C3H6Cl4N3O2P3 (Cmc21): calculated and measured properties

Volume. Calculations give 14.21 Å³/atom with r2SCAN+rVV10. In the lab it is 15.17 Å³/atom (293 K, diffraction).